DFT results

## rhombohedral WNbC [R3m]
LDA results
remark: doubtful: it includes the strain energy of another functional's geometry
ΔH$_f$: -0.27 eV atom⁻¹

## triclinic ZrNb$_2$Si$_3$O$_{12}$ [P1]
PBE results
remark: doubtful: it includes the strain energy of another functional's geometry
ΔH$_f$: -2.70 eV atom⁻¹

## TaReSn2S8 [Pmm2]
LDA results
remark: doubtful: it includes the strain energy of another functional's geometry
ΔH$_f$: -0.49 eV atom⁻¹

## orthorhombic Mg$_3$VN$_3$ [Cmcm]
WC results
ΔH$_f$: -1.13 eV atom⁻¹

## trigonal K$_2$ZnSiH$_8$ [P3m1]
r²SCAN+D3(BJ) results
ΔH$_f$: -0.06 eV atom⁻¹

## MoCoSi [F-43m]
PBEsol results
ΔH$_f$: -0.25 eV atom⁻¹

## thenardite-type silver sulphate
r²SCAN+D4 results
ΔH$_f$: -1.03 eV atom⁻¹
expt.: formation enthalpy -170.5 kcal/mol, or -1.0562 eV/atom (II, 298 K)

## tetragonal NaSnO$_3$ [P4mm]
SevenNet-0 (machine-learned potential) results
ΔH$_f$: -1.22 eV atom⁻¹

## tetragonal Sr$_2$IrSnO$_6$ [P4/mmm]
r2SCAN results
remark: doubtful: it includes the strain energy of another functional's geometry
ΔH$_f$: -2.12 eV atom⁻¹

## In3Ga2AlP6 [Cm]
PBEsol results
ΔH$_f$: -0.30 eV atom⁻¹

## orthorhombic ordered WS$_{1.5}$Se$_{0.5}$ [Pmc2$_1$]
MACE-MPA-0+D3(BJ) (machine-learned potential) results
ΔH$_f$: -0.85 eV atom⁻¹

## tetragonal ordered Hf$_{0.5}$Ti$_{0.5}$O$_2$ [P$\bar{4}$m2]
r2SCAN results
remark: doubtful: it includes the strain energy of another functional's geometry
ΔH$_f$: -3.50 eV atom⁻¹
expt.: HfTiO4 (orthorhombic alpha-PbO2 type, disordered, Pbcn): formation enthalpy -2034 kJ/mol (powder, 298 K, oxide-melt solution calorimetry with tabulated oxide enthalpies)

## rhombohedral LiNbF$_6$ (lithium hexafluoroniobate) [R$\bar{3}$]
revTPSS results
remark: doubtful: it includes the strain energy of another functional's geometry
ΔH$_f$: -3.09 eV atom⁻¹

## monoclinic LaLuO$_3$ (lanthanum lutetium oxide) [C2/m]
PBEsol results
ΔH$_f$: -3.51 eV atom⁻¹

## SnGe [P63mc]
MS2 results
remark: doubtful: it includes the strain energy of another functional's geometry
ΔH$_f$: 0.05 eV atom⁻¹

## orthorhombic ZrPbTe$_4$ [Cmc2$_1$]
vdW-DF-C09 results
remark: doubtful: it includes the strain energy of another functional's geometry
ΔH$_f$: -0.49 eV atom⁻¹

## In2AuBi [F-43m]
PBE+D3(BJ) results
remark: doubtful: it includes the strain energy of another functional's geometry
ΔH$_f$: 0.06 eV atom⁻¹

## rhombohedral ordered Sn$_{0.125}$Si$_{0.875}$ [R3]
PBE results
ΔH$_f$: 0.20 eV atom⁻¹

## trigonal PtZnAl$_2$ [P$\bar{3}$m1]
PET-OMAD-S (machine-learned potential) results
ΔH$_f$: -0.43 eV atom⁻¹

## Sr2CdWO6 [Imm2]
LDA results
remark: doubtful: it includes the strain energy of another functional's geometry
ΔH$_f$: -2.78 eV atom⁻¹

## W2MoS9 [Cmmm]
WC results
ΔH$_f$: -0.20 eV atom⁻¹

## tetragonal V$_2$ZrSi$_2$ [I4/mmm]
PBEsol results
ΔH$_f$: -0.67 eV atom⁻¹

## orthorhombic AuInSTe [I2$_1$2$_1$2$_1$]
LAK results
remark: doubtful: it includes the strain energy of another functional's geometry
ΔH$_f$: -0.37 eV atom⁻¹

## rock-salt gallium nitride
WC results
remark: doubtful: it includes the strain energy of another functional's geometry
ΔH$_f$: -0.14 eV atom⁻¹
expt.: GaN (P63mc): formation enthalpy -100 kJ/mol

## TaW2Mo [C2/m], C2/m order with 67% unlike pairs
r2SCAN results
ΔH$_f$: -0.09 eV atom⁻¹

## tetragonal IrNi$_3$Si$_8$ [P4/mmm]
r2SCAN results
remark: doubtful: it includes the strain energy of another functional's geometry
ΔH$_f$: -0.40 eV atom⁻¹

## rhombohedral NaBS$_2$ (sodium metathioborate) [R3m]
PBE results
ΔH$_f$: -0.31 eV atom⁻¹

## thortveitite-type indium germanate
PBEsol results
ΔH$_f$: -1.72 eV atom⁻¹

## cubic AuCu [Pm$\bar{3}$m]
PBE+D3(BJ) results
remark: doubtful: it includes the strain energy of another functional's geometry
ΔH$_f$: -0.03 eV atom⁻¹
expt.: AuCu (phase not stated): formation enthalpy -4.46 kcal/mol (298.15 K)

## Pd4SiGe3 [Pm]
revPBE results
remark: doubtful: it includes the strain energy of another functional's geometry
ΔH$_f$: -0.44 eV atom⁻¹

## tetragonal Ni$_4$GeAs$_8$ [I4$_1$/a]
PBE results
ΔH$_f$: -0.05 eV atom⁻¹

## rhombohedral Nb$_3$Mo$_3$Al$_2$ [R32]
PET-OMAD-S (machine-learned potential) results
ΔH$_f$: -0.22 eV atom⁻¹